According to DFT-r2SCAN, TlCuTe (P2_13, #198) has a formation energy per atom of -0.17 eV/atom.
At the DFT-r2SCAN level, K3Cu3As2 (R-3m, #166) (temperature: 600, doping: 20) shows a complexity factor (n-type, 10²⁰ carriers/cm³, 600 K) of 5.0, a thermoelectric power factor (PF) anisotropy ratio, best/worst axis, with electron doping optimized for the best axis (T = 600 K) of 2.5, a p-type Fermi surface complexity factor Nv*K* at 10²⁰ cm⁻³ and 600 K of 1.8 and a p-type PF_best/PF_worst at 600 K and the optimal doping for the best axis of 1.3.
According to r²SCAN+rVV10, at 0 K, by one route, K2TiOF4 (P4mm, #99) has a spontaneous polarization of 14.7 μC cm⁻².
According to at 0 K, r²SCAN+rVV10, KLaGeS4 (P2_1, #4) has a largest clamped electro-optic coefficient of 2.08 pm/V, a highest clamped EO figure of merit n³r of 21.9 pm/V and a maximum clamped electro-optic figure of merit n³r/ε (ε along the field) of 1.66 pm/V.
According to DFT-r2SCAN, Ac2GaRhO6 (R-3, #148) has a shear modulus μ of 45 GPa and a Young's modulus of 124 GPa.
According to r²SCAN+rVV10, Y6PtBr10 (P-1, #2) has a net spin moment of 0.00 μ_B/atom.
At the DFT-r2SCAN level, Na4Mg3Te (P321) shows a smallest principal plasma frequency ħω_p of 1.73 eV, a flat-surface absorptance averaged over the solar spectrum of 36 %, a plasmonic figure of merit −ε′/ε″ at 555 nm of 1.17, an optical reflectivity at a wavelength of 555 nm of 75 %, a luminous transmittance in daylight (10 nm film) of 61 % and a difference in reflectivity between polarization directions at a wavelength of 555 nm of 19 points.
At the a calculation of effective masses (r²SCAN on HSE06's structure, without spin-orbit coupling) level, YGaS2 (R-3m, #166) shows a minimum eigenvalue of the hole effective-mass tensor of 0.21 mₑ, an effective hole mass mh* along the direction of largest mass of 0.38 mₑ, a splitting between the top two valence bands at the VBM of 1.81 eV, a minimum energy separation to the next conduction band for states near the CBM of 0.47 eV and a minimum splitting between the top two valence bands near the VBM of 1.71 eV.
At the DFT-r2SCAN level, Ru2AlSb (Fm-3m, #225) shows a volume per atom of 14.9 Å^3/atom.
According to DFT-r2SCAN, NaLiWO4 (Cc) has an εs of 5.1.
At the DFT-HSE06 level, Na2Ca3CuSb3 (Amm2, #38) shows a net spin moment of 0.00 μ_B/atom.
As measured, NaIO2F2 (Cmcm) has a volume of 15.43 Å³/atom (293 K, diffraction). At the r²SCAN+rVV10 level, NaIO2F2 (Cmcm, #63) shows a volume per atom of 15.1 Å^3/atom.
At the DFT-HSE06 level, bütschliite K2Ca(CO3)2 shows an εs of 7.0.
At the DFT-r2SCAN level, ZrRuGe (P-62m) shows a density of 8.87 g/cm3, an E_compound − E_competing phases of 17 meV atom⁻¹, an energy of cohesion of 6.13 eV/atom and a DOS(EF) of 0.42 per eV per atom.
According to DFT-r2SCAN, Sc2NF (R-3m, #166) has a net spin moment of 0.00 μ_B/atom.
Experimentally, Tl4SiS4 (monoclinic) has a density of 6.59 g/cm³ (calculated from lattice parameters, X-ray). At the r²SCAN+rVV10 level, Tl4SiS4 (Cc) shows a density of 6.67 g/cm3, an E_compound − E_competing phases of -26 meV atom⁻¹ and an energy of cohesion of 3.57 eV/atom.